First-principles data

Crystal & Symmetry & Case & Functional & Remark & Result & measured \\
\hline
C38-type MnAlGe & - & -0.75% biaxial strain in the (001) plane & HISS & - & calculated electronic band gap 0.00 eV & unstrained MnAlGe (P4/nmm): band gap 0 eV (metallic, no gap) \\
trigonal F6 Hf1 Li2 & #162 & at 3 GPa & HSE06 & - & calculated electronic band gap 9.99 eV & - \\
tetragonal Mn1 Ni12 Pd3 & #123 & - & HSE06 & - & magnetic moment per atom 0.93 μB/atom & - \\
orthorhombic La2 Mg4 Pt1 Zn1 & #38 & - & r²SCAN & - & formation enthalpy -0.48 eV per atom & - \\
BeK2SiTeSe3 & P1 & - & PBEsol & - & formation enthalpy -0.79 eV per atom & - \\
tetragonal Cu1 N3 & #141 & at 2 GPa & optB88-vdW & - & calculated electronic band gap 0.90 eV & Cu1 N3 (I41/a) at ambient pressure: band gap 4.17 eV \\
trigonal Ge2 Si7 Sn3 & #156 & - & PBEsol & doubtful: the gap is so narrow that the bands may be crossed or inverted & calculated electronic band gap 0.06 eV & - \\
Ir3Co4 & R3m & +1% uniaxial strain along [1-100] & HSE06 & - & DOS within ~0.2 eV of E$_{F}$ 0.406 states/eV per atom; degree of spin polarisation around E$_{F}$ -14.85 %; maximum local spin moment 2.210 μ_B & - \\
tetragonal Cl4 I2 K2 Te1 & #139 & - & vdW-DF3-opt2 & - & formation enthalpy -1.29 eV per atom & - \\
ferroelectric LiTaO$_{3}$ & #161 & -1% uniaxial strain along [1-100] & HSE06+BSE & - & binding energy of the first direct exciton 0.517 eV; BSE refractive index at 589 nm 2.294 & unstrained LiTaO3 (trigonal, R3c): refractive index 2.176 (at 633 nm) \\
tetragonal O3 Sr1 Ta1 & #140 & - & HSE06 & doubtful: it includes the strain energy of another functional's geometry & formation enthalpy -2.95 eV per atom & - \\
tetragonal Mn1 Nb4 & #87 & - & PBEsol & - & DOS within ~0.2 eV of E$_{F}$ 0.873 states/eV per atom; modulus of rigidity (Hill average) 46.58 GPa; modulus of elasticity (Hill average) 129.7 GPa; elastic modulus C$_{11}$ 265.4 GPa; elastic modulus C$_{12}$ 179.5 GPa; elastic modulus C$_{13}$ 147.3 GPa & - \\
LaTiTaO6 & P-31c & - & SevenNet-0 (machine-learned potential) & - & volume 13.7 Å³/atom & - \\
rhombohedral F6 Ta1 Tl1 & #166 & - & PET-MAD-S 1.6 (machine-learned potential) & - & formation enthalpy -3.19 eV per atom & - \\
rock-salt NaCl & Fm-3m & +2.25% biaxial strain in the (110) plane & PBEsol & without LO-TO splitting & maximum zone-center phonon frequency (no LO-TO splitting) 165 1/cm & NaCl (Fm-3m): highest zone-centre phonon 164 cm⁻¹ (film, far-infrared transmission) \\
orthorhombic ZnSnN2 & Pna21 & - & PBEsol & - & volume 13.4 Å³/atom & - \\
orthorhombic Pb2 S2 Se1 Zn1 & #36 & -1% biaxial strain in the (001) plane & WC & - & calculated electronic band gap 0.84 eV & - \\
orthorhombic CaZrO$_{3}$ & - & at 4 GPa & r²SCAN & - & volume 12.7 Å³/atom & CaZrO3 (Pnma) at ambient pressure: volume 12.87 Å³/atom (diffraction) \\
C6H5BrN2 & P-1 & at 2 GPa & rVV10 & doubtful & average electron effective mass 1.94 mₑ & - \\
Hg4Zn3Te7 & R3m & R3m order with 43% unlike pairs & PBEsol & - & volume 31.7 Å³/atom & - \\
orthorhombic Al1 Hf2 & #63 & - & LDA+SOC & - & calculated electronic band gap 0.00 eV & - \\
hexagonal Cu15 Ni1 & #187 & - & r²SCAN & - & K$_{0}$ 165 GPa & - \\
orthorhombic Ca3 Cd1 & #63 & on the lattice of Ca3Zn & r²SCAN & - & DOS within ~0.2 eV of E$_{F}$ 1.024 states/eV per atom & - \\
rhombohedral S8 Ti1 Zr3 & #166 & at 3 GPa & r²SCAN & - & calculated electronic band gap 0.44 eV & - \\